How well do first-principles methods describe SbI3Cl8 (P-1)?

Volume
- calculated, r²SCAN+D3(BJ): 31.35 Å³/atom
- calculated, MACE-MPA-0+D3(BJ) (machine-learned potential): 32.95 Å³/atom
- calculated, PET-OMat-S+D3(BJ) (machine-learned potential): 31.65 Å³/atom
- calculated, r²SCAN+D4: 32.13 Å³/atom
- calculated, rev-vdW-DF2: 31.56 Å³/atom
- calculated, PBE+D3(BJ): 31.72 Å³/atom
- calculated, PBE+D3: 33.23 Å³/atom
- calculated, r²SCAN+rVV10: 31.06 Å³/atom
- calculated, r²SCAN+D3(BJ)-ATM: 32.01 Å³/atom
- calculated, LDA: 28.54 Å³/atom
- calculated, SevenNet-0+D3(BJ) (machine-learned potential): 32.09 Å³/atom
- expt.: 31.29 Å³/atom (diffraction)